Computed values

formula & space group & case & functional & remark & result & lab value \\
\hline
TiCrAlC & P3m1 & uniaxial strain ε = -1.5% along [0001] & GGA-PBEsol & - & electronic density of states near the Fermi level (within about 0.4 eV) 0.608 states/eV per atom; energy difference ΔE with respect to the unstrained lattice 2.374 meV/atom; uniaxial stress σ (positive in tension) -4.174 GPa & - \\
L10 NiPt & - & AFM stacking of FM (100) layers & GGA-PBE & - & electronic density of states near the Fermi level (within about 0.4 eV) 1.746 states/eV per atom; maximum local spin moment 0.001 μ_B & Ni0.5Pt0.5 (alloy, Fm-3m): ordered moment = 0.28 μB (for Ni, magnetic diffuse neutron scattering) \\
Ta3CN2 & Amm2 & - & MS2 & - & electronic density of states near the Fermi level (within about 0.4 eV) 0.221 states/eV per atom & - \\
MnIrSi & Pnma & in the MnCoSi lattice & GGA-PBEsol & - & electronic density of states near the Fermi level (within about 0.4 eV) 0.713 states/eV per atom; electron spin polarization in an energy window around E$_F$ -10.71 %; maximum local spin moment 2.214 μ_B & - \\
Au$_2$Ag$_3$In$_5$Sn$_2$ & Cm & +1% equibiaxial strain in (001) & vdW-DF-C09 & - & electronic density of states near the Fermi level (within about 0.4 eV) 0.359 states/eV per atom & - \\
NaVO2 & C2/m & - & GGA-PBE & - & electronic density of states near the Fermi level (within about 0.4 eV) 0.547 states/eV per atom; highest zone-center phonon frequency of the computed cell 555.0 1/cm; maximum local spin moment 1.334 μ_B & ordered moment = 0.98 μB (powder, for V) \\
SiSn & P3m1 & - & r²SCAN & - & electronic density of states near the Fermi level (within about 0.4 eV) 0.084 states/eV per atom & - \\
Nb$_4$SeTe$_7$ & Pm & - & DFT-LDA & doubtful & electronic density of states near the Fermi level (within about 0.4 eV) 0.764 states/eV per atom & - \\